First-principles data

HSEsol predicts that the (11-20) surface of Sc2InAlN4 in P3m1 (3.5 Å film) has a calculated Eg (direct) of 2.778 eV. PBE predicts that the (11-20) surface of α-GeTe in R3m (12.7 Å film) has a calculated Eg (direct) of 0.758 eV. PBEsol+D3 predicts that a two-dimensional crystal of Al2SeS in No. 160 (1 layer) has a calculated Eg (direct) of 2.590 eV. HSE06@PBE predicts that a two-dimensional crystal of MgSnO2 in No. 39 (1 layer) has a calculated Eg (direct) of 3.081 eV. PBEsol gives the (001) surface plane of rutile-type zirconium oxide in No. 136 (4.8 Å film) a calculated Eg (direct) of 2.560 eV. Experimentally, bulk ZrO2 (monoclinic, P21/c) has a smallest direct gap of 5.3 eV (electron energy loss spectroscopy). HSE06@PBE predicts that low-cristobalite gallium orthophosphate has a calculated Eg (direct) of 6.711 eV. Measurements on GaPO4 (P3121) find a band gap of 7.1 eV. AM05 gives GeSb2Se4 in No. 160 (remark: doubtful) a calculated Eg (direct) of 0.415 eV. r2SCAN gives hafnium orthosilicate in No. 216 a calculated Eg (direct) of 5.329 eV.